1. LiO2Cl [Cmcm]: vdW-DF2 bulk modulus 28 GPa
2. Al2CdB6 [P6/mmm, no. 191]: HSE06 bulk modulus 185 GPa
3. MgCd4S4Te [Imm2, no. 44]: PET-OMAD-S (machine-learned potential) bulk modulus 55 GPa
4. NbIr2 [P6/mmm]: MACE-MPA-0 (machine-learned potential) bulk modulus 281 GPa
5. In5Y3 [Cmmm, no. 65]: r2SCAN bulk modulus 61 GPa
6. TaC [P63/mmc, no. 194], starting from the wurtzite structure: r2SCAN bulk modulus 268 GPa; vs experimental value: TaC (Fm-3m): bulk modulus = 344 GPa (room-temperature experiment of Brown et al. 1966)
7. Mg3SSe2 [P3m1]: PET-OMAD-S+D3(BJ) (machine-learned potential) bulk modulus 52 GPa
8. V4C3 [R-3m, no. 166]: PBEsol bulk modulus 276 GPa
9. Rb3Cl2Br [P-3m1, no. 164]: PBEsol+D3 bulk modulus 15 GPa
10. CrV2CN2 [I4/mmm]: PBEsol (remark: not the ground state) bulk modulus 277 GPa
11. Ta2Ag2MgBaO8 [P-3, no. 147]: SevenNet-0 (machine-learned potential) bulk modulus 74 GPa
12. FeVTa4 [C2/m, no. 12]: SevenNet-0 (machine-learned potential) bulk modulus 228 GPa
13. Mg7Se5Te2 [R3m]: MACE-MPA-0 (machine-learned potential) bulk modulus 46 GPa
14. Sc8Si [I4/mmm]: MACE-MPA-0 (machine-learned potential) bulk modulus 60 GPa
15. Nb7Mo3 [C2/m, no. 12]: SevenNet-l3i5 (machine-learned potential) bulk modulus 197 GPa
16. AlInGaScN4 [Pm, no. 6]: PBEsol bulk modulus 165 GPa
17. beta-O: rev-vdW-DF2 bulk modulus 5 GPa; vs experimental value: O2 (γ, Pm-3n): bulk modulus = 2.24 GPa (54 K, calculated from measured elastic constants)
18. In2ZnCu2Se5 [Cm, no. 8], keeping the Cu2CdIn2Se5 lattice: r2SCAN bulk modulus 49 GPa
19. AgAu5Pd6 [P2/m, no. 10]: PBEsol bulk modulus 185 GPa
20. Cs5AgAs2 [R-3m]: r2SCAN bulk modulus 16 GPa
21. InAgTeSe [Pc, no. 7], ordered, space group P1, 50% unlike pairs: MACE-MPA-0 (machine-learned potential) bulk modulus 37 GPa
22. PdFe5Mn2 [Imm2, no. 44]: MACE-MPA-0 (machine-learned potential) (remark: not the ground state) bulk modulus 127 GPa
23. cubic TaNaO3 [Pm-3m, no. 221]: LDA bulk modulus 220 GPa
24. Ni4Ti3Ge2Si2 [Immm, no. 71]: SevenNet-0 (machine-learned potential) bulk modulus 150 GPa
25. ZrHfCd2N4 [P2/m, no. 10]: r2SCAN bulk modulus 191 GPa
26. BaAs [P63/mmc, no. 194]: vdW-DF-C09 bulk modulus 40 GPa
27. SnSi3 [P-4m2, no. 115]: GFN1-xTB (tight binding) bulk modulus 80 GPa
28. AgSbSe [Pnma, no. 62]: PET-OMat-S (machine-learned potential) bulk modulus 36 GPa
29. Ni8AuPtV2 [P-4m2, no. 115]: MACE-MPA-0 (machine-learned potential) bulk modulus 222 GPa
30. PdMo8 [I4/mmm, no. 139]: r2SCAN bulk modulus 253 GPa
31. PdFe7 [I4/mmm, no. 139]: EAM (force field) bulk modulus 177 GPa
32. NiCo3Ir [Imm2, no. 44]: r2SCAN bulk modulus 222 GPa